Computed values

Mn2Pd8S (space group P4/mmm)
functional: DFT-r2SCAN
V/N: 15 Å3/atom

monoclinic C14H8Se2 (space group P2_1/c, monoclinic)
functional: r²SCAN+rVV10
V/N: 11 Å3/atom
expt.: volume = 12.07 Å³/atom (298 K, diffraction)

tetragonal MnPd14Zr (space group P4/mmm, tetragonal)
functional: DFT-r2SCAN
V/N: 15 Å3/atom

orthorhombic BaCuLaS3 (space group Pnma, orthorhombic)
functional: r²SCAN+rVV10
V/N: 26 Å3/atom